At the HSE06 level, Rb2LiAsO4 (space group Cmc21) shows a calculated smallest direct band-gap energy E_g,dir of 5.71 eV and a calculated E_gap with SO coupling of 5.67 eV.
At the HSE06 level, Ag₂HgGeSe₃S (space group Cm) shows a calculated smallest direct band-gap energy E_g,dir of 0.83 eV and a calculated E_gap with SO coupling of 0.80 eV.
According to HSE06, SrZn(CO3)2 (space group R-3) has a calculated smallest direct band-gap energy E_g,dir of 6.81 eV.
At the HSE06 level, ordered ZnSn₀.₅Ge₀.₅P₂ (space group I4̄) shows a calculated smallest direct band-gap energy E_g,dir of 2.02 eV.
According to HSE06, zinc-blende GaP has a calculated smallest direct band-gap energy E_g,dir of 2.79 eV and a calculated E_gap with SO coupling of 2.23 eV. Experiment gives GaP (F-43m) a smallest direct gap of 2.78 eV (zincblende, 300 K, at zone centre) and a band gap of 2.26 eV (approximate).
At the HSE06 level, Ca₃Mo₂O₇ (space group Cmc2₁) shows a calculated smallest direct band-gap energy E_g,dir of 1.69 eV, a ρ of 4.67 g/cm^3 and a formation energy with respect to competing phases of 34 meV per atom.
At the HSE06 level, KLiTe (space group P4/nmm) shows a calculated smallest direct band-gap energy E_g,dir of 3.28 eV and a calculated E_gap with SO coupling of 3.01 eV.
According to r²SCAN+rVV10, SrSnS₃ (space group Pnma) has a calculated smallest direct band-gap energy E_g,dir of 1.37 eV.
According to r²SCAN, cubic Y2O3 (space group Ia-3) has a calculated smallest direct band-gap energy E_g,dir of 4.70 eV. As measured, it has a band gap of 5.6 eV (approximate).
At the r²SCANh level, RbCu₂S₃ (space group C2/m) shows a calculated smallest direct band-gap energy E_g,dir of 1.53 eV, a calculated E_gap with SO coupling of 1.40 eV, a ρ of 3.35 g/cm^3 and a formation energy with respect to competing phases of 132 meV per atom.
At the HSE06 level, Cs₅AsS₄F₂ (space group Amm2) shows a calculated smallest direct band-gap energy E_g,dir of 3.17 eV.
At the HSE06 level, ordered Ba₁.₅Sr₀.₅SnO₃ (space group P3̄m1) shows a calculated smallest direct band-gap energy E_g,dir of 3.07 eV.
At the r²SCAN level, SrSiO3 (space group C2/c) shows a calculated smallest direct band-gap energy E_g,dir of 5.19 eV.
According to HSE06, ZrSeS (space group P2₁/m) has a calculated smallest direct band-gap energy E_g,dir of 1.50 eV and a calculated E_gap with SO coupling of 1.18 eV. When ZrSeS (alloy, P-3m1) is measured, the band gap is 1.32 eV (optical absorption).
According to HSE06, LiZn2GaSe4 (space group I-42m) has a calculated smallest direct band-gap energy E_g,dir of 2.75 eV.
According to HSE06, Sb2Si3O9 (space group P63/m) has a calculated smallest direct band-gap energy E_g,dir of 5.76 eV.
According to HSE06, Sr₂BeN₂ (space group C2/m) has a calculated smallest direct band-gap energy E_g,dir of 1.96 eV.
According to HSE06, stibnite Sb₂S₃ has a calculated smallest direct band-gap energy E_g,dir of 1.96 eV. Experimentally, it has a smallest direct gap of 1.72 eV (single crystal, optical absorption).
At the r²SCAN+U level, BiCo₃O₈ (space group P4₁) shows a calculated smallest direct band-gap energy E_g,dir of 1.16 eV.
At the HSE06 level, Sr2Ca(PO4)2 (space group R-3m) shows a calculated smallest direct band-gap energy E_g,dir of 7.58 eV.
According to HSE06, BaAl4Se7 (space group Pc) has a calculated smallest direct band-gap energy E_g,dir of 3.40 eV.
According to HSE06, Ti₂Sn₃O₁₀ (space group Cmm2) has a calculated smallest direct band-gap energy E_g,dir of 3.65 eV, a ρ of 5.98 g/cm^3 and a formation energy with respect to competing phases of 39 meV per atom.
At the r²SCAN+rVV10 level, anti-Ruddlesden-Popper Ca4Sb2O (space group I4/mmm) shows a calculated smallest direct band-gap energy E_g,dir of 1.51 eV.
According to HSE06, GeSe (space group R3̄m) has a calculated smallest direct band-gap energy E_g,dir of 0.40 eV. Experiment gives GeSe (orthorhombic layered, Pnma) a smallest direct gap of 1.21 eV (300 K, photoreflectance).